How well do first-principles methods describe BaMn2As2 (I4/mmm)?

Lattice constant c
- calculated, HSEsol: 13.36 Å
- calculated, DFT-PBE: 13.32 Å
- calculated, DFT (LDA): 13.07 Å
- calculated, r²SCANh: 13.56 Å
- calculated, PBE+D3: 13.09 Å
- calculated, optB86b-vdW: 13.17 Å
- calculated, DFT (r2SCAN): 13.49 Å
- calculated, hybrid DFT (HSE06): 13.57 Å
- calculated, RPBE: 13.54 Å
- calculated, r²SCAN+rVV10: 13.38 Å
- calculated, DFT-PBEsol: 13.02 Å
- calculated, PBE0: 13.56 Å
- calculated, vdW-DF2: 13.88 Å
- calculated, HSE06+D3: 13.26 Å
- measured: 13.473 Å (tetragonal ThCr2Si2-type, single crystal, 293 K, single-crystal x-ray diffraction)
- measured: 13.468 Å (tetragonal ThCr2Si2-type, 300 K, neutron powder diffraction)
- measured: 13.448 Å (ThCr2Si2-type tetragonal, powder X-ray diffraction)

Lattice constant a
- calculated, AM05: 4.009 Å
- calculated, DFT (r2SCAN): 4.167 Å
- calculated, DFT-PBE: 4.099 Å
- calculated, DFT (LDA): 3.79 Å
- calculated, optB86b-vdW: 4.052 Å
- calculated, DFT-PBEsol: 4.01 Å
- calculated, revTPSS: 4.061 Å
- calculated, MS2: 4.108 Å
- calculated, hybrid DFT (HSE06): 4.219 Å
- calculated, rVV10: 4.095 Å
- calculated, PBE0: 4.221 Å
- calculated, vdW-DF2: 4.208 Å
- calculated, RPBE: 4.172 Å
- calculated, r²SCANh: 4.199 Å
- measured: 4.169 Å (tetragonal ThCr2Si2-type, single crystal, 293 K, single-crystal x-ray diffraction)

Band gap
- calculated, hybrid DFT (HSE06): 1.05 eV
- calculated, B3LYP, on the r²SCAN structure: 1.53 eV
- calculated, G0W0 from HSE06, on the r²SCAN structure: 1.05 eV
- calculated, optB86b-vdW: 0.00 eV
- calculated, PBE0: 1.69 eV
- calculated, DFT-PBE: 0.11 eV
- calculated, LC-ωPBE, on the r²SCAN structure: 5.04 eV
- calculated, GW (G0W0 from r²SCAN): 0.69 eV
- calculated, DFT (r2SCAN): 0.59 eV
- calculated, DFT-PBEsol: 0.00 eV
- calculated, BLYP: 0.28 eV
- calculated, DFT (LDA): 0.00 eV
- calculated, r²SCAN with its own U and V, on the r²SCAN structure: 0.97 eV
- calculated, r²SCANh, on the r²SCAN structure: 1.14 eV
- measured: 0.86 eV (single crystal, infrared transmission)

Debye temperature
- calculated, RPBE: 247 K
- calculated, HSEsol: 270 K
- calculated, PBE0: 257 K
- calculated, DFT (LDA): 302 K
- calculated, DFT (r2SCAN): 263 K
- calculated, DFT-PBE: 263 K
- calculated, MS2: 269 K
- calculated, rev-vdW-DF2: 273 K
- calculated, optB88-vdW: 266 K
- calculated, DFT-PBEsol: 281 K
- calculated, hybrid DFT (HSE06): 256 K
- calculated, revPBE: 251 K
- calculated, r²SCAN+D3: 272 K
- calculated, revPBE+D3: 283 K
- measured: 246 K (tetragonal ThCr2Si2-type, calorimetric, low-temperature heat capacity)

Highest zone-center phonon (calculated without LO-TO splitting)
- calculated, DFT (r2SCAN): 239 cm⁻¹
- measured: 230 cm⁻¹ (tetragonal ThCr2Si2-type, single crystal, 300 K, infrared reflectivity)